Computed values

Crystal  Space group  Case  measured  Method  Result
CrB-type vanadium monoboride  -  +0.75% (001) biaxial strain  VB (Cmcm): a = 3.06, b = 8.048, c = 2.972 Å (on the paper's own axes); unstrained VB (Cmcm): density 5.62 g/cm³ (X-ray density)  DFT (PBE)  lattice parameter a 3.069 Å; b-axis length 8.096 Å; cell parameter along the c axis 2.958 Å; ρ_calc 5.581 g/cm^3; mean NN distance 2.014 Å; smallest first-neighbour distance of vanadium 2.240 Å
ScInGa2O6  R3  +3% biaxial strain in the (0001) plane  -  DFT (PBE)  CBM effective mass 0.26 m_0
SnGe2O6  C222  -  -  DFT (PBE)  atomic volume 18.6 A^3/atom
Sc4C2TeSe  R3m  -  -  r2SCAN+D3(BJ)  E_f -0.76 eV per atom
2H-carborundum  -  +2.4% uniaxial strain parallel to [1-100]  -  PBEsol+D3  E_strain 8.806 meV/atom; σ (uniaxial, tension positive) 11.23 GPa
NiRuCl6  -  freestanding sheet, isotropic in-plane strain of +1%  -  MACE-MPA-0 (machine-learned potential)  E_strain 1.058 meV/atom; average in-plane stress σ2D (+ tensile, − compressive) 0.394 N/m
PtAgW2  Pmm2  -  -  DFT (r2SCAN)  atomic volume 15.7 A^3/atom
Mo3Si5C8  P3m1  -  -  PET-MAD-S 1.6 (machine-learned potential)  atomic volume 11.2 A^3/atom